| Crystal | Symmetry | Case | Functional | Remark | Result | measured |
|---|---|---|---|---|---|---|
| NiAgAl2 | Fm-3m | - | HSE12s | - | bulk modulus B 135 GPa | - |
| Sn₅GeSi₃C | Cm | - | LDA | - | theoretical energy band gap 0.00 eV | - |
| Ta₃NbAs₂P₂ | Cm | - | r²SCAN | - | Nb–neighbour distance averaged over the 6 closest atoms 2.580 angstrom; Ta–neighbour distance averaged over the 6 closest atoms 2.576 angstrom | - |
| AlTe | R-3m | - | HSE06+D3(BJ) | - | lowest zone-center optical phonon frequency (negative if imaginary) 52.16 1/cm | - |
| Mg₄ZnS₃Se₂ | R3m | biaxial ε∥ = +0.5%, (0001) plane | GGA-PBEsol | - | lowest zone-center optical phonon frequency (negative if imaginary) 34.76 1/cm; direction-averaged optical dielectric constant 4.835; zero-frequency electronic refractive index (directional average) 2.199; refractive index difference ne − no -0.056 | - |
| SnVS₃Se | P3m1 | - | LDA | - | mean atomic volume 19.6 Å^3/atom | - |
| TiTe₂ | P6₃/mmc | - | SCAN | doubtful: it includes the strain energy of another functional's geometry | ΔEf -0.67 eV per atom | TiTe2 (P-3m1): formation enthalpy -50.9 kcal/mol |
| CdZn₃W₄O₁₆ | P2 | - | GGA-PBEsol | without LO-TO splitting | maximum zone-center phonon frequency (no LO-TO splitting) 879 1/cm | - |
| TiPtSSe₃ | P3m1 | - | r²SCAN+D3(BJ) | - | lowest zone-center optical phonon frequency (negative if imaginary) 29.91 1/cm | - |
| HfZrMoRh | P4mm | at p = 3 GPa | GGA-PBEsol | - | DOS near EF (about ±0.2 eV) 0.814 states/eV per atom; mean Fermi velocity ⟨vF⟩ 3.375 10⁵ m/s | - |
| Cs2PtS2 | Immm | - | GGA-PBEsol | - | hole effective mass (harmonic mean over directions) 0.981 mₑ; VRH shear modulus G 17.49 GPa; E_VRH 45.25 GPa; ν_VRH 0.293; speed of sound (longitudinal, polycrystalline) 3.093 km s⁻¹ | - |
| BaLaCoO₄ | I4mm | - | GGA-PBEsol | - | lowest zone-center optical phonon frequency (negative if imaginary) 98.41 1/cm | - |
| ZrSi2 | Cmcm | -3% uniaxial strain along [100] | HSE | - | DOS near EF (about ±0.2 eV) 0.189 states/eV per atom; strain energy 10.84 meV atom⁻¹; uniaxial stress (tension positive) -7.059 GPa | - |
| KPtO6I | P312 | - | LDA | - | mean atomic volume 15.0 Å^3/atom | - |
| WAlO4 | C2/m | +1% biaxial strain in the (010) plane, other dimensions held | DD-r²SCANH | - | theoretical energy band gap 2.81 eV | - |
| WMo2STe3Se2 | Cm | -3% biaxial strain in the (001) plane | r²SCAN+rVV10 | - | maximum first-shell bond length around molybdenum 2.710 angstrom; lattice strain Δd/d0 of the (001) planes 2.071 % | - |
| Ca2BiI | R-3m | - | HSE | - | theoretical direct gap Eg,dir 1.694 eV; hole effective mass (harmonic mean over directions) 0.379 mₑ | - |
| wurtzite MgSe | - | biaxial ε∥ = -2.4%, (10-10) plane | WC | - | strain energy 5.666 meV atom⁻¹; direction-averaged in-plane stress σip (positive for tension) -1.422 GPa | - |
| TiWSi | P4/nmm | - | HSE | - | mean atomic volume 15.5 Å^3/atom | - |
| RbMgAuSe2 | P2/c | on the lattice of KMgAuSe2 | HSE | - | theoretical energy band gap 3.03 eV | - |
| TaNb₃AsBi₃ | Pmm2 | - | r²SCAN | without LO-TO splitting | maximum zone-center phonon frequency (no LO-TO splitting) 237 1/cm | - |
| SrMgSb | I4/mmm | - | r²SCAN | without LO-TO splitting | maximum zone-center phonon frequency (no LO-TO splitting) 227 1/cm | - |
| trigonal Se | - | - | rev-vdW-DF2 | - | mean atomic volume 25.7 Å^3/atom | volume 26.10 Å³/atom (diffraction) |
| Ba₂AuIn₃ | Cm | biaxial ε∥ = +3%, (001) plane | CHGNet 0.3.0 (machine-learned potential) | - | mean atomic volume 32.9 Å^3/atom | - |
| W₃IrPt₂ | P4/mmm | - | OFR2 | - | theoretical energy band gap 0.00 eV | - |
| InGaTe₅ | I-4 | - | LDA | - | theoretical energy band gap 0.71 eV | - |
| Sc₂MnAgC | P4/mmm | under uniaxial strain of +1.5% in the [001] direction | HSE | - | theoretical energy band gap 0.00 eV | - |
| C15 HfNi₂ | - | - | HSE12s | - | theoretical energy band gap 0.00 eV | - |
| Hf₃S₂Se₂Te₂ | P3m1 | biaxial ε∥ = -0.75%, (0001) plane | rVV10 | - | lowest zone-center optical phonon frequency (negative if imaginary) 16.66 1/cm | - |
| RuCuO₃ | Pmmm | - | GGA-PBEsol | - | ΔEf -0.70 eV per atom | - |
| TaNbP2O10 | Amm2 | - | r²SCAN | - | static k value 25.2 | - |
| VFe₃ | Pm-3m | under uniaxial strain of +0.5% in the [111] direction | CHGNet 0.3.0 (machine-learned potential) | - | lowest zone-center optical phonon frequency (negative if imaginary) 146.3 1/cm | - |